compound	space group	case	functional	V/N [Å3/atom]	expt.
Ti$_{2}$BiKO$_{6}$	Pmm2	-	MACE-MPA-0 (machine-learned potential)	14	-
tetragonal CoLa$_{2}$O$_{4}$	I4/mmm	-	PBEsol	14	CoLa2O4 (Cmce): volume 13.50 Å³/atom (diffraction)
BiP$_{6}$	C2/m	-	PBEsol	18	-
Sn$_{2}$HfGeO$_{8}$	Imm2	-	MACE-MPA-0+D3(BJ) (machine-learned potential)	12	-
Hf$_{3}$GeO$_{8}$	Cmmm	-	r²SCAN	10	-
Cd$_{2}$Mg$_{3}$O$_{5}$	I4/mmm	-	PET-OMAD-S (machine-learned potential)	11	-
NiWO4	P2/c	-1% biaxial strain in the (100) plane	PET-OMat-S (machine-learned potential)	11	unstrained NiWO4 (P2/c): volume 10.65 Å³/atom (diffraction)
Sn$_{3}$Mg$_{5}$Na$_{2}$	I4/mmm	+0.75% (001) biaxial strain	PBEsol	26	-
NbTl$_{3}$Se$_{4}$	I$\bar{4}$3m	-	PBE	32	-
NiY$_{2}$SiS$_{6}$	P4/mmm	-	r²SCAN	18	-
SnPdAg$_{2}$	Pm	-2% [001] uniaxial strain	PBE	18	-
Zr3Ag3Hg2	Pmm2	-	PBE	20	-